Simulation summary

monoclinic In5Te (space group Cm) by r2SCAN+rVV10 => ΔHf -0.08 eV per atom
orthorhombic GaZn3Sr4 (space group Pmm2) by r²SCAN => ΔHf -0.26 eV per atom
monoclinic OsLa2NaO6 (space group P2_1/c) by HSE06 => ΔHf -2.49 eV per atom
orthorhombic Na2UO4 (sodium monouranate) (space group Pccn) by r2SCANh => ΔHf -2.82 eV per atom; vs measured: formation enthalpy -2.79 eV per atom (at 298 K, by solution calorimetry)